Calculated properties

Within r²SCAN, Hf₄GeSi (space group I422) is found to have an a-axis lattice constant of 6.566 Å and a cell length c of 5.226 Å.

Within r²SCAN, tin-site ruthenium (Ru_Sn) in kesterite-type CZTSe (1 in 4) is found to have an a-axis lattice constant of 5.661 Å, a cell length c of 11.28 Å, a doped-site bond distance d_avg, averaged over the 4 nearest neighbours of 2.386 Å and a ΔV/V (per-atom volumes) of -2.266 %.

Au₇Cu₂ (space group P-62m) was studied in r²SCAN, where its a-axis lattice constant equals 7.751 Å, its cell length c equals 2.842 Å, its density equals 16.91 g cm⁻³, its mean NN distance equals 2.731 Å and its minimum atomic pair distance r_min equals 2.654 Å.

CuZn₃InS₅ (space group P1) was studied in HSE06, where its a-axis lattice constant equals 6.349 Å, its lattice parameter b equals 6.706 Å and its cell length c equals 10.24 Å.

Palladium-site beryllium (Be_Pd) in palladium diselenide (space group Pbca) (1 in 8) was studied in PBEsol, where its a-axis lattice constant equals 6.099 Å, its lattice parameter b equals 6.099 Å, its cell length c equals 6.099 Å, its doped-site bond distance d_avg, averaged over the 6 nearest neighbours equals 2.444 Å and its ΔV/V (per-atom volumes) equals -1.985 %.

Boron-site silicon (Si_B) in CuBSSe (space group I2₁2₁2₁) (1 in 10) was studied in r²SCAN, where its a-axis lattice constant equals 5.050 Å, its lattice parameter b equals 5.260 Å, its cell length c equals 9.495 Å, its doped-site bond distance d_avg, averaged over the 4 nearest neighbours equals 2.247 Å and its ΔV/V (per-atom volumes) equals 2.316 %.

Within r²SCAN, Be₂GeSiP₄ (space group I-4) is found to have an a-axis lattice constant of 5.154 Å and a cell length c of 10.28 Å.

Within r²SCAN+D3(BJ), orthorhombic silicon disulfide (space group Ibam) is found to have an a-axis lattice constant of 5.502 Å, a lattice parameter b of 9.593 Å and a cell length c of 5.517 Å. When it is measured, a = 5.564 Å (structure determination, on the paper's own axes).